Crystal & Space group & Case & experimental value & Method & Remark & Result \\
\hline
PdNi & R-3m, No. 166 & fixed NiCu cell & - & HSE06 & - & electronic density of states near the Fermi level (within about 0.2 eV) 0.386 states/eV per atom; spin polarization P close to the Fermi level -45.09 %; largest single-site spin moment (m$_{max}$) 1.084 μ_B \\
AlSrSi & P4/nmm, No. 129 & fixed CaAlSi cell & - & rSCAN & - & electronic density of states near the Fermi level (within about 0.2 eV) 0.660 states/eV per atom \\
Fe3Ga & Immm & - & Fe3Ga (Fm-3m): ordered moment 1.7 μB (for Fe) & LDA & - & electronic density of states near the Fermi level (within about 0.2 eV) 1.204 states/eV per atom; average v$_{F}$ 1.803 10⁵ m/s; spin polarization P close to the Fermi level -1.36 %; largest single-site spin moment (m$_{max}$) 1.762 μ_B \\
RhMnF$_{6}$ & R-3, No. 148 & - & - & PBEsol & not the ground state & electronic density of states near the Fermi level (within about 0.2 eV) 0.634 states/eV per atom; spin polarization P close to the Fermi level 100 %; VRH shear modulus G 12.33 GPa; VRH-averaged elastic modulus E 33.18 GPa; elastic stiffness c11 49.22 GPa; elastic stiffness c12 13.12 GPa \\
SrRuO3 & I4/mcm & +1% biaxial strain in the (110) plane, other dimensions held & unstrained SrRuO3 (Pnma): ordered moment 1.4 μB (for Ru, neutron powder diffraction) & r²SCAN & - & electronic density of states near the Fermi level (within about 0.2 eV) 0.266 states/eV per atom; spin polarization P close to the Fermi level -85.62 %; largest single-site spin moment (m$_{max}$) 1.256 μ_B; energy difference ΔE with respect to the unstrained lattice 3.433 meV atom⁻¹; mean in-plane normal stress in the tension-positive convention 4.378 GPa \\
AlAg$_{3}$ & Cmmm, No. 65 & fixed Zn$_{3}$Al cell & - & r²SCAN+SOC & - & electronic density of states near the Fermi level (within about 0.2 eV) 0.244 states/eV per atom \\
AlCaF$_{6}$ & Fm-3m, No. 225 & - & - & mBEEF & - & electronic density of states near the Fermi level (within about 0.2 eV) 1.482 states/eV per atom \\
AlCo$_{2}$Si$_{2}$ & P-3m1, No. 164 & under biaxial strain of +3% in the (0001) plane, other dimensions fixed & - & r²SCAN & - & electronic density of states near the Fermi level (within about 0.2 eV) 0.328 states/eV per atom; energy difference ΔE with respect to the unstrained lattice 27.63 meV atom⁻¹; mean in-plane normal stress in the tension-positive convention 11.31 GPa \\